Computed values

At the HSE03 level, Ga2TeSe in R3m shows a calculated E_gap of 1.19 eV. In the lab, GaTe0.5Se0.5 (alloy, monoclinic, C2/m) shows a band gap of 1.8 eV (nanostructure, photoluminescence).

According to DFT-HSE06, cubic Laves phase TaCr2 (remark: without LO-TO splitting) has a highest-frequency Γ mode without LO–TO splitting of 423 cm⁻¹.

According to GFN1-xTB (tight binding), GeSiC2 in R3m has a calculated smallest direct gap of 1.927 eV.

According to DD-RSH-CAM, K4Cu4SeS3 in Imm2 (-2.4% equibiaxial strain in (010)) has a calculated smallest direct gap of 1.974 eV.

According to DFT-PBEsol, Si3C in R3m (under 5 GPa pressure) has a volume of 13.6 Å^3/atom.

At the DFT-PBEsol level, IrIn6 in P4/mmm shows a volume of 23.6 Å^3/atom.

According to SCAN+rVV10, CsKBrI in R3m has a heat of formation of -2.00 eV atom⁻¹.

According to DFT-PBEsol, MgAgAl4 in C2/m (+1.6% biaxial strain in the (001) plane) has a lowest ω_opt(Γ) (< 0 if imaginary) of 79.45 cm⁻¹.